We ran OFR2 on NaNCO [R3m] and found that its mean atomic volume is 13.6 A^3/atom. Measurements on it find a volume of 13.93 Å³/atom (diffraction).

When Sc$_2$Ru$_4$GaZn [P4/mmm] is calculated with PET-MAD-S 1.6 (machine-learned potential), the bulk elastic modulus is 171 GPa.

We ran HSE06 hybrid DFT on InGa$_3$P$_2$Sb$_2$ [Cmm2] ([100] axis strained uniaxially by -1.5%) and found that its calculated smallest valence-to-conduction band gap at the same k-point is 0.471 eV.

When Fe$_5$Zn [Cmmm] is calculated with MACE-MPA-0 (machine-learned potential), the lowest optical-branch frequency at the BZ center (negative for an imaginary mode) is 96.58 cm^-1.

When Cs$_2$SiCl$_5$Br [I4mm] is calculated with PET-MAD-S 1.6 (machine-learned potential), the bulk elastic modulus is 11 GPa.

We ran r2SCAN meta-GGA on Cd$_5$SeTe$_4$ [I$\bar{4}$] (+6.75% shear, axes [110] and [001]) and found that its conduction-band effective mass is 0.09 m_0.

When In6WO12 [R-3] (+1.5% biaxial strain in the (11-20) plane) is calculated with r2SCAN meta-GGA, the E$_{strain}$ is 4.160 meV atom⁻¹ and the mean biaxial stress (tension positive) is 3.779 GPa.

We ran DFT (PBEsol) on PtLi [Pmmn] (lattice parameters set to PtPd values) and found that its mean nearest-neighbour distance is 2.667 angstrom and its ⟨d⟩ from the Li site to its 12 NNs is 2.767 angstrom.

When Cr3Co [Pm-3n] is calculated with HSEsol, the electronic DOS in a window of about ±0.2 eV centered on the Fermi energy is 0.380 states/eV per atom, the spin polarisation near the Fermi level is 40.79 % and the maximum local spin moment is 1.883 μ_B.

When GeIF$_3$ [Cmc2$_1$] (external pressure of 3 GPa) is calculated with HSE06+D3, the calculated E$_g$ is 3.99 eV.

We ran DFT (PBEsol) on TiW$_2$CrN$_4$ [P3m1] (P3m1 configuration, 4% heteroatomic pairs) and found that its mean atomic volume is 9.4 A^3/atom.

When F [P2$_1$/c] is calculated with DD-r2SCANH, the calculated E$_g$ is 11.42 eV.

When MoCu$_2$ [I4/mmm] is calculated with SevenNet-0 (machine-learned potential), the heat of formation is 0.20 eV atom⁻¹.

When RuNi$_3$Al$_4$ [P4/mmm] is calculated with r2SCAN meta-GGA, the electronic DOS in a window of about ±0.2 eV centered on the Fermi energy is 0.343 states/eV per atom.

When BaSiO$_3$ [P2$_1$2$_1$2$_1$] (-1.2% (001) biaxial strain) is calculated with r2SCAN meta-GGA, the distance from Ba to its farthest first-shell neighbor is 3.023 angstrom and the strain perpendicular to the (001) plane is 1.101 %.

When TaNi$_2$B$_4$ [Immm] (external pressure of 1.5 GPa) is calculated with SOGGA, the electronic DOS in a window of about ±0.2 eV centered on the Fermi energy is 0.385 states/eV per atom.

We ran r2SCAN+D3(BJ) on ReMo$_3$SSe$_7$ [Pm] and found that its mass density is 7.300 g/cm^3, its mean nearest-neighbour distance is 2.484 angstrom, its lattice parameter a is 5.696 angstrom, its b-axis lattice constant is 3.264 angstrom, its c-axis length is 12.96 angstrom and its β angle of the conventional unit cell is 90.32 °.

We ran optB88-vdW on Ag$_4$ZnCdO$_8$ [F$\bar{4}$3m] (remark: doubtful: the cells may be in different spin or electronic states, so their differences needn't come from the stated change) and found that its electronic DOS in a window of about ±0.4 eV centered on the Fermi energy is 0.948 states/eV per atom.

We ran DFT (PBEsol) on Ca$_2$Pd$_4$AgSb$_3$ [P$\bar{4}$m2] (remark: without LO-TO splitting) and found that its ω$_{max}$(Γ) is 224 cm^-1.

We ran evGW0@PBEsol on BaCaAsH [P6$_3$mc] and found that its calculated smallest valence-to-conduction band gap at the same k-point is 2.735 eV.

We ran MEAM (force field) on CoCu [R$\bar{3}$m] (external pressure of 2 GPa) and found that its enthalpy with the P3m1 phase taken as zero is 55.36 meV atom⁻¹.

When NbC [P$\bar{6}$m2] is calculated with RPA@r2SCAN, the E − E$_{rocksalt}$ is 445.3 meV atom⁻¹.

When Ba2IrCuAl4 [Amm2] is calculated with SOGGA, the calculated E$_g$ is 0.00 eV.

When C$_4$H$_6$N$_4$O$_3$S$_2$ [P$\bar{1}$] (external pressure of 4 GPa) is calculated with r2SCAN+D3(BJ)-ATM (remark: doubtful), the hole conductivity effective mass (directional harmonic mean) is 4.406 m_0.